DFT results

ordered Si0.125Ge0.875 (Pmm2, orthorhombic) by HSE06 → calculated bandgap energy 0.8 eV
MgSnN2 (I-42d) by r2SCANh → calculated bandgap energy 2.2 eV; vs measured: MgSnN2 (alloy, Fm-3m): band gap 2.3 eV
ordered Ga0.875Al0.125N (P3m1, trigonal) by r2SCAN → calculated bandgap energy 2.5 eV
InO (I4/mmm) by HSE06 → calculated bandgap energy 1.6 eV
strontium molybdenum oxide SrMoO4 (Cmcm, orthorhombic) by MN12-SX → calculated bandgap energy 5.6 eV
Ga3B2As5 (I-4m2) by optB88-vdW → calculated bandgap energy 0.3 eV
Nb2GaC MAX phase, -1.5% equibiaxial strain in (0001) by PBEsol → calculated bandgap energy 0.0 eV
scandium telluride Sc2Te3 (C2/c, monoclinic) by HSE06 → calculated bandgap energy 0.6 eV
barium strontium calcium sulfide Ba2SrCaS4 (P2/m, monoclinic), uniaxial strain ε = +0.75% along [100] by HSE06 → calculated bandgap energy 3.1 eV
NdTeSe2O (P4/nmm) by HSE06 → calculated bandgap energy 0.0 eV
Hf2SnSTe4Se (P1, triclinic) by N12-SX → calculated bandgap energy 0.0 eV
GeHfO3 (R3m) by LAK → calculated bandgap energy 4.1 eV
ZnAlBSe4 (I-4, tetragonal), using the ZnAlBS4 cell parameters by OFR2 → calculated bandgap energy 2.6 eV
gamma′-TiCo3, +1.5% biaxial strain in (001), no Poisson relaxation by LDA (VWN) → calculated bandgap energy 0.0 eV
titanium indium oxide Ti3InO (Cmmm, orthorhombic) by HSEsol+SOC → calculated bandgap energy 0.0 eV
indium gold antimonide In3AuSb4 (I-42m, tetragonal), using the In3GaSb4 cell parameters by r2SCAN → calculated bandgap energy 0.0 eV